Calculated properties

CaVF$_6$ in P$\bar{1}$ was studied in r2SCAN+U, where its absolute value of eQV_zz/h at the vanadium nucleus equals 14.3 MHz and its highest pure quadrupole resonance frequency of vanadium equals 3.06 MHz.

Within r2SCAN, BaIn$_4$Sn$_3$ in P4/mmm is found to have a mean Bader effective charge Q$_B$ of Ba of 1.30 e, a mean Bader effective charge Q$_B$ of In of -0.03 e and a mean Bader effective charge Q$_B$ of Sn of -0.39 e.

Ca$_4$YSe$_5$ in I4/mmm was studied in r2SCAN+rVV10, where its interband imaginary permittivity ε″ at 0.5 eV equals 0.04, its interband imaginary permittivity ε″ at 0.75 eV equals 12, its interband imaginary permittivity ε″ at 1 eV equals 4.3, its interband imaginary permittivity ε″ at 1.25 eV equals 1.7, its interband imaginary permittivity ε″ at 1.5 eV equals 1.0 and its interband imaginary permittivity ε″ at 2 eV equals 0.44.

Within r2SCAN+U, In$_2$Nb$_6$VCl$_{18}$ in R$\bar{3}$ is found to have a convex hull distance ΔE$_{hull}$ of 9 meV atom⁻¹ and a ρ of 3.97 g/cm3.

Within r2SCAN, MgPd$_7$Se$_2$ in I4/mmm is found to have a Mg-site V$_{zz}$ of -0.01 ×10²¹ V/m².

Within r2SCAN+rVV10, C$_{11}$H$_{15}$Cl$_2$N$_2$O$_3$Re in P2$_1$ is found to have an atomic volume of 10.3 Å^3/atom.

C$_6$H$_{14}$N$_4$ in C2/c was studied in r2SCAN+rVV10, where its elastic stiffness C11 equals 13.7 GPa, its elastic stiffness C12 equals 10.7 GPa, its elastic stiffness C13 equals 6.4 GPa, its elastic stiffness C22 equals 11.8 GPa, its elastic stiffness C23 equals 6.3 GPa and its elastic stiffness C33 equals 50.2 GPa.

Within r2SCAN shifted to the HSE06 gap, TiFe3Si2 in P-3m1 is found to have a n(E ⊥ c) at 589 nm of 5.27 and a n$_c$(589 nm) of 5.81.

Ni$_2$AlSi in P4/mmm was studied in r2SCAN, where its color coordinate L* equals 78, its CIELAB a* equals -1, its CIE 1976 b* coordinate equals 1 and its C* value in CIELAB color space equals 1.

Pd4PtCu3 in Pmma was studied in r2SCAN, where its N_4d(E$_F$) of Pd in states/(eV·Pd atom) equals 0.80, its N_5d(E$_F$) of Pt in states/(eV·Pt atom) equals 1.07 and its N_3d(E$_F$) of Cu in states/(eV·Cu atom) equals 0.18.

Mn$_2$FeNbO$_6$ in R3 was studied in HSE06, where its calculated bandgap energy equals 2.76 eV.

Ta2PdSe7 in C2/m was studied in r2SCAN+rVV10, where its N(E$_F$) equals 0.099 per eV per atom.

Within r2SCAN+rVV10, C14H12BrNO2 in Pc is found to have a N 2p PDOS per atom integrated over occupied states of 3.4, an occupied N 2p band center relative to the valence band maximum of -4.34 eV, a Br 4p PDOS per atom integrated over occupied states of 5.0 and an occupied Br 4p band center relative to the valence band maximum of -3.21 eV.

MgRhCuIn in F-43m was studied in r2SCAN, where its N_4d(E$_F$) of Rh in states/(eV·Rh atom) equals 0.68, its N_3d(E$_F$) of Cu in states/(eV·Cu atom) equals 0.098, its N_5s(E$_F$) of In in states/(eV·In atom) equals 0.071 and its N_5p(E$_F$) of In in states/(eV·In atom) equals 0.50.

Within r2SCAN, Ba$_3$Ag in P4/mmm is found to have a Pugh's ductility index (B/G) of 1.69, a P-wave velocity V$_P$ of 2.34 km s⁻¹, a transverse wave speed c$_T$ of 1.34 km s⁻¹, an average sound velocity of 1.49 km s⁻¹, a Debye temperature T$_D$ of 121 K and a minimum lattice thermal conductivity of 0.21 W/mK.

When AuAl (monoclinic B31, P21/m) is measured, the band gap is 0 eV (metallic, no gap). Within r2SCAN, AuAl in Pnma is found to have a calculated bandgap energy of 0.00 eV.

LiYCuIn in F-43m was studied in r2SCAN, where its atomic volume equals 18.4 Å^3/atom.

Ca$_8$Cu$_2$Ga in Cm was studied in r2SCAN, where its bulk resistivity times mean free path along the axis where the product is largest equals 39.8 ×10⁻¹⁶ Ω m².

Within r2SCAN+rVV10, RbAg$_2$OsBr$_8$ in P$\bar{1}$ is found to have a modulus of the Os atomic spin moment with SO coupling of 1.23 μB.

Within r2SCAN, HfZr$_2$ in P$\bar{6}$2m is found to have a N(E$_F$) of 0.72 per eV per atom.

Within r2SCAN, Mg$_3$Ni$_2$In$_2$ in R$\bar{3}$m is found to have a heat of formation of -0.18 eV per atom.

Within r2SCAN, VIr in Cmcm is found to have a V 3d PDOS per atom integrated over occupied states of 3.9, a vanadium 3d band centre (filled states only, Fermi level at zero) of -2.67 eV, an Ir 5d PDOS per atom integrated over occupied states of 7.9 and an iridium 5d band centre (filled states only, Fermi level at zero) of -4.05 eV.

LaScS2 in R-3m was studied in r2SCAN, where its plasma frequency ω$_p$ equals 5.16 eV, its rms band velocity at the Fermi level equals 7.00 ×10⁵ m/s, its ρ$_0$ × λ equals 13.6 ×10⁻¹⁶ Ω m², its lowest Drude plasma frequency equals 5.03 eV, its largest intraband plasma frequency equals 5.42 eV and its ρ × λ (best axis) equals 12.4 ×10⁻¹⁶ Ω m².

disodium chromate in Cmcm was studied in r2SCAN, where its Cr-site V$_{zz}$ equals 0.154 ×10²¹ V/m², its EFG asymmetry (Cr) equals 0.62, its absolute value of eQV_zz/h at the chromium nucleus equals 0.558 MHz and its highest pure quadrupole resonance frequency of chromium equals 0.296 MHz.

CuSbTe$_3$ in P2$_1$/m was studied in r2SCAN+rVV10, where its tellurium 5s band centre (filled states only, Fermi level at zero) equals -11.46 eV, its Te 5p PDOS per atom integrated over occupied states equals 4.3 and its tellurium 5p band centre (filled states only, Fermi level at zero) equals -3.08 eV.

Ta2WMo6 in C2/m was studied in r2SCAN, where its N(E$_F$) equals 0.46 per eV per atom.

In the lab, NaBr (Fm-3m) shows a longitudinal speed of sound of 3.28 km/s (at 298 K), a transverse speed of sound of 1.928 km/s (rock salt, 298 K, Hill average of single-crystal elastic constants, ultrasonic pulse) and a Debye temperature of 224 K (NaCl structure, from elastic constants, near 0 K). Within r2SCAN+rVV10, B1 sodium bromide is found to have a Pugh's ductility index (B/G) of 1.67, a P-wave velocity V$_P$ of 3.62 km s⁻¹, a transverse wave speed c$_T$ of 2.09 km s⁻¹, an average sound velocity of 2.32 km s⁻¹, a Debye temperature T$_D$ of 234 K and a minimum lattice thermal conductivity of 0.50 W/mK.

CsKFe2Br8 in P-1 was studied in r2SCAN+U+rVV10, where its distance between the nearest iron and bromine atoms equals 2.35 Å, its distance between the nearest potassium and bromine atoms equals 3.25 Å and its distance between the nearest cesium and bromine atoms equals 3.55 Å.

CrGeVO6 in P42nm was studied in r2SCAN+U, where its splitting between the top valence band and the next same-spin band equals 0.00 eV.

Within r2SCAN, Y$_5$In$_4$Al in P4/mmm is found to have an atomic volume of 25.9 Å^3/atom.

Within r2SCAN, Y2Ni12As7 in P-6 is found to have a mean Bader effective charge Q$_B$ of Y of 1.71 e, a mean Bader effective charge Q$_B$ of Ni of 0.03 e and a mean Bader effective charge Q$_B$ of As of -0.54 e.

Within r2SCAN+U, MnSnSbO$_6$ in C2/c is found to have a mean Bader effective charge Q$_B$ of Mn of 1.92 e, a mean Bader effective charge Q$_B$ of Sn of 2.56 e, a mean Bader effective charge Q$_B$ of Sb of 3.04 e and a mean Bader effective charge Q$_B$ of O of -1.25 e.